DFT results

According to r2SCAN meta-GGA, Ga6AlP3As4 (R3m) (-3% uniaxial strain along [11-20]) has a harmonic average of the effective mass of holes over crystal directions of 0.210 m_0.

According to MS2, BaTiTe3 (P6_3/mmc) has a calculated bandgap of 0.00 eV.

According to DFT-LDA, nevskite (bismuth monoselenide) (+1.5% biaxial strain in the (0001) plane) has an energy difference ΔE with respect to the unstrained lattice of 3.144 meV per atom and a mean biaxial stress (tension positive) of 1.202 GPa.

According to BLYP, rock salt scandium arsenide has a calculated bandgap of 0.00 eV. Experiment gives ScAs (Fm-3m) a band gap of 0 eV (metallic, no gap).

According to DFT (PBEsol), HfSnO2 (P321) (on the lattice of HfTiO2) has an average nearest-neighbor distance of 2.114 Å and an average first-shell bond length around the Sn site of 2.165 Å.

At the DFT (PBE) level, TiGeO4 (Pnc2) (remark: without LO-TO splitting) shows a highest phonon wavenumber at q = 0 (without LO–TO splitting) of 768 1/cm.

According to DFT (PBE), Hf3ZrS8 (Pmm2) has an effective mass of electrons of 0.50 m_0.

At the PBE0 level, Zn2PCl (P3m1) shows a calculated direct gap E_g,dir of 0.979 eV.

According to DFT (PBEsol), NaTi2CP (P4mm) has a wavenumber of the lowest-lying optical phonon at the Brillouin zone centre (negative if imaginary) of 102.6 1/cm.

At the DFT (PBE) level, zirconium dihydride (ZrH2) (I4_1/amd) shows a formation enthalpy of -0.20 eV atom⁻¹. In the lab, ZrH2 (I4/mmm) shows a formation enthalpy of -39 kcal/mol (298 K).

At the SevenNet-0 (machine-learned potential) level, zinc-blende InP (F-43m) shows an atomic volume of 26.4 Å3/atom. Experiment gives it a volume of 25.03 Å³/atom (diffraction).

At the r2SCAN meta-GGA level, In3P2As (Imm2) shows a polycrystalline transverse sound velocity of 2.547 km/s and a θ_D from elastic constants of 283.1 K.

According to DFT (PBEsol), SnSi7C8 (Cm) (-1% biaxial strain in the (001) plane) has an atomic volume of 10.8 Å3/atom.

At the DFT (PBEsol) level, LiCrS2 (P-3m1) (remark: not the ground state) shows a single-crystal elastic constant C44 of 35.90 GPa, a largest atomic spin magnetic moment of 2.849 Bohr magnetons, a ν (Hill average) of 0.235, a longitudinal wave speed c_L in a polycrystal of 6.162 km/s, a polycrystalline transverse sound velocity of 3.627 km/s and a θ_D from elastic constants of 483.0 K. Experimentally, it has an ordered moment of 2.26 μB (for Cr, by neutron scattering).

According to DFT-LDA, Ta2WS6 (Cm) has a calculated bandgap of 0.00 eV.

According to PW91, rock salt titanium nitride (Fm-3m) has an electronic density of states near the Fermi level (within about 0.2 eV) of 0.409 states/eV per atom and a mean magnitude of the group velocity on the Fermi surface of 7.215 10⁵ m/s.

At the DFT (PBEsol) level, Mg6TeSO12 (R-3) shows a G_VRH of 73.51 GPa, a Young's modulus (Voigt–Reuss–Hill average) of 187.5 GPa, a single-crystal elastic constant C11 of 249.5 GPa, a single-crystal elastic constant C12 of 104.4 GPa and a single-crystal elastic constant C13 of 81.15 GPa.

According to PET-OMat-S (machine-learned potential), CoCu3Al4 (P3m1) (remark: without LO-TO splitting) has a highest phonon wavenumber at q = 0 (without LO–TO splitting) of 323 1/cm.

At the HSE06@PBE level, rhombohedral perovskite lanthanum aluminate (+3% biaxial strain in the (0001) plane) shows a calculated direct gap E_g,dir of 6.078 eV. As measured, unstrained LaAlO3 (R-3c) has a band gap of 5.6 eV (single crystal, optical measurement).

At the SevenNet-0+D3(BJ) (machine-learned potential) level, MgSnO2 (P4mm) (at 4 GPa) shows an atomic volume of 14.2 Å3/atom.

At the DFT (PBE) level, delafossite copper indium oxide (-1.6% biaxial strain in the (10-10) plane) shows an ε_zz (z normal to the (10-10) plane) of 1.630 %.

According to PET-OMat-S (machine-learned potential), W2Nb (Fmmm) has a formation enthalpy of -0.04 eV atom⁻¹.

At the rigid-ion Morse (force field) level, BST50 (BaSrTi2O6) (Fm-3m) (+3% biaxial strain in the (111) plane, other dimensions held) shows an energy difference ΔE with respect to the unstrained lattice of 26.74 meV per atom and a mean biaxial stress (tension positive) of 10.67 GPa.

According to DFT-LDA, Ta2HfW2C5 (C2/m) has an atomic volume of 10.7 Å3/atom.